First-principles data

According to hybrid DFT (HSE06), BeB2S4 [I-42m] has a computed min. direct gap of 2.67 eV.
At the hybrid DFT (HSE06) level, Mo4Te5Se3 [R3m] shows a computed min. direct gap of 1.56 eV and a computed E_g^SOC of 1.19 eV.
According to hybrid DFT (HSE06), NaCa2Br5 [Cmcm] has a computed min. direct gap of 5.51 eV, a computed E_g^SOC of 5.44 eV, a crystallographic density D_x of 2.87 g/cc and a decomposition energy ΔE_d (compound minus competing phases) of 31 meV per atom.
According to hybrid DFT (HSE06), CuGa3As2Te2 [P-4m2] has a computed min. direct gap of 0.93 eV.
At the hybrid DFT (HSE06) level, ZnGaPS [R3m] shows a computed min. direct gap of 2.85 eV and a computed E_g^SOC of 2.75 eV.
At the hybrid DFT (HSE06) level, RhIr3S6 [P-1] shows a computed min. direct gap of 1.59 eV, a crystallographic density D_x of 9.31 g/cc and a decomposition energy ΔE_d (compound minus competing phases) of 0 meV per atom.
At the hybrid DFT (HSE06) level, BaBeI4 [Pnma] shows a computed min. direct gap of 4.60 eV and a computed E_g^SOC of 4.35 eV.
According to DFT (r2SCAN), MgBe2N2 [P-3m1] has a computed min. direct gap of 5.83 eV.
At the hybrid DFT (HSE06) level, AgCu2PSe4 [I-42m] shows a computed min. direct gap of 1.26 eV.
At the hybrid DFT (HSE06) level, rhombohedral germanium monotelluride shows a computed min. direct gap of 0.97 eV and a computed E_g^SOC of 0.63 eV. As measured, it has a band gap of 0.6 eV (distorted rock salt).
According to hybrid DFT (HSE06), ordered Cd0.25Zn0.75Se [P21] has a computed min. direct gap of 2.22 eV and a computed E_g^SOC of 2.08 eV. In the lab, Cd0.25Zn0.75Se (alloy, F-43m) shows a band gap of 2.46 eV (film, 15 K, photoluminescence).
At the DFT (r2SCAN) level, Pb5Bi4Sn2Te11Se2 [P-1] shows a computed min. direct gap of 0.71 eV.